First-principles data

DFT-PBE run on trigonal Hg2Cd4SSe5 (No. 156), biaxially strained by +1.6% in the (11-20) plane finished: volume per atom = 29.8 Å³/atom
DFT-PBEsol run on tetragonal MoSi2 finished: volume per atom = 13.3 Å³/atom [measured: volume = 13.42 Å³/atom (diffraction)]
PET-OMAD-S+D3(BJ) (machine-learned potential) run on rhombohedral Si2O3H2 (No. 148), under uniaxial strain of -1.2% in the [0001] direction finished: volume per atom = 11.5 Å³/atom [measured: unstrained Si2O3H2 (R-3): volume = 12.79 Å³/atom (100 K, diffraction)]
DFT-PBEsol run on orthorhombic WVN2 (No. 38), under uniaxial strain of +1.5% in the [001] direction finished: volume per atom = 9.4 Å³/atom
DFT-PBE run on orthorhombic Ge2N2O (No. 36), biaxially strained by +1.2% in the (100) plane finished: volume per atom = 14.6 Å³/atom [measured: unstrained Ge2N2O (Cmc21): volume = 13.68 Å³/atom (diffraction)]
DFT-PBEsol run on tetragonal SnFCl (No. 129) finished: volume per atom = 18.9 Å³/atom [measured: SnFCl (Pnma): volume = 22.59 Å³/atom (diffraction)]
DFT-PBEsol run on Co2NiCu (R3m), +1.6% biaxial strain in the (10-10) plane finished: volume per atom = 10.8 Å³/atom
rev-vdW-DF2 run on rhombohedral SnPbSe3 (No. 160) finished: volume per atom = 27.2 Å³/atom
DFT-PBEsol run on TaNbC2 (P-6) finished: volume per atom = 11.9 Å³/atom
DFT-PBEsol run on orthorhombic Cd3PBi (No. 67), at p = 1 GPa finished: volume per atom = 25.3 Å³/atom
rigid-ion Morse (force field) run on hexagonal Zn2MgO3 (No. 186) finished: volume per atom = 11.8 Å³/atom
SevenNet-0 (machine-learned potential) run on tetragonal Pb3Na (No. 123), biaxially strained by -1.5% in the (110) plane finished: volume per atom = 29.9 Å³/atom [measured: unstrained Pb3Na (Pm-3m): volume = 29.13 Å³/atom (diffraction)]